We ran PET-OMAD-S (machine-learned potential) on rhombohedral zirconium(IV) nitride (space group R-3m, #166) and found that its cell volume per atom is 12.0 A^3/atom. Measurements on Zr3N4 (I-43d) find a volume of 10.94 Å³/atom (diffraction).
We ran r2SCAN+SOC on monoclinic ordered TlBr0.6I0.4 (space group C2/m, #12) (remark: doubtful: it includes the strain energy of another functional's geometry) and found that its ΔEf is -0.89 eV/atom.